Compound & Space group & Case & Theory & Remark & Result & measured \\
\hline
Al$_{2}$GaLuO$_{6}$ & No. 146 & +1.2% (10$\bar{1}$0) biaxial strain & HSE06@PBE & - & computed direct band gap 5.515 eV & - \\
tin dioxide & No. 82 & - & PBE & - & average volume per atom 24.3 Å³ per atom & SnO2 (P42/mnm): volume 11.91 Å³/atom (diffraction) \\
germania & - & free-standing 2D crystal & HSE06 & - & valence band maximum below the vacuum level 9.84 eV & - \\
lutetium niobate & No. 115 & - & PBEsol & - & ρ 8.467 g/cm³; average nearest-neighbor distance ⟨d$_{NN}$⟩ 2.059 angstrom; length of lattice vector a 3.526 angstrom & - \\
InBiSe$_{2}$Te & - & free-standing 2D crystal & PBE & doubtful & EA 4.87 eV & - \\
HgCdSTe & No. 156 & +0.8% (0001) biaxial strain & r2SCAN & - & average volume per atom 30.9 Å³ per atom & - \\
Mn5Si3 & P63/mcm & +3% biaxial strain in the (0001) plane, other dimensions held & PBE & - & near-Fermi-level density of states (DOS, window half-width ≈ 0.4 eV) 1.332 states/eV per atom; strain energy 34.19 meV/atom; mean in-plane stress σ$_{∥}$ (positive = tensile) 15.00 GPa & - \\
PtZrGe & No. 215 & - & PBEsol & - & near-Fermi-level density of states (DOS, window half-width ≈ 0.4 eV) 0.680 states/eV per atom; energy relative to the ordered F$\bar{4}$3m structure 440.3 meV/atom & - \\
BaSc2ZrO6 & R32 & - & PBE+U+D3(BJ)-ATM & - & average volume per atom 13.2 Å³ per atom & - \\
SnAl$_{2}$BaO$_{6}$ & No. 146 & - & BLYP & - & electron band mass 0.33 mₑ & - \\
HgZn2Se3 & Immm & - & PBE+D3 & without LO-TO splitting & highest-frequency Γ mode without LO–TO splitting 186 1/cm & - \\
VSiC$_{2}$ & No. 156 & - & SevenNet-0 (machine-learned potential) & - & average volume per atom 10.7 Å³ per atom & - \\
Na3VO4 & I-42m & - & RPBE+U & - & electron band mass 2.54 mₑ & - \\
ZrTiNbN3 & Imm2 & +1.6% biaxial strain in the (001) plane & PBE & - & average volume per atom 11.1 Å³ per atom & - \\
CdSnSSe & No. 6 & +1.5% (001) biaxial strain & optB88-vdW & - & near-Fermi-level density of states (DOS, window half-width ≈ 0.2 eV) 0.055 states/eV per atom & - \\
zinc-blende ZnS & - & +1.5% (110) biaxial strain & GLLB-SC & - & computed direct band gap 3.495 eV & unstrained ZnS (sphalerite, F-43m): band gap 3.6 eV (at Γ) \\
SrBaF$_{2}$Cl$_{2}$ & No. 74 & +0.5% axial strain in the [010] direction & PBE+D3(BJ) & - & electron band mass 0.56 mₑ & - \\
BiLiBr$_{4}$ & No. 166 & - & rVV10 & - & average volume per atom 28.6 Å³ per atom & - \\
AgC$_{6}$ & No. 191 & - & r2SCAN+rVV10 & - & heat of formation 0.28 eV per atom & - \\
BaLi$_{4}$N$_{2}$ & No. 141 & +1% (110) biaxial strain & PBEsol & - & average volume per atom 14.9 Å³ per atom & - \\
CuNiCo & No. 156 & - & EAM (force field) & - & second-order elastic constant C$_{44}$ 60.01 GPa; Hill-averaged Poisson ratio 0.302; polycrystalline longitudinal elastic wave velocity v$_{l}$ 5.281 km s⁻¹; transverse acoustic velocity v$_{T}$ in polycrystalline form 2.810 km s⁻¹; Debye temperature (elastic) 417.1 K & - \\
Al$_{2}$Ga$_{2}$PAs$_{3}$ & No. 8 & +2% axial strain in the [100] direction & PBEsol & - & longest P bond length in the first coordination shell 2.397 angstrom; mean transverse normal strain -0.412 % & - \\
InAlSbAs & R3m & - & PET-MAD-S 1.6 (machine-learned potential) & - & average volume per atom 28.6 Å³ per atom & - \\
In7GaP4As4 & Pmm2 & - & PET-OMAD-S (machine-learned potential) & - & average volume per atom 26.1 Å³ per atom & - \\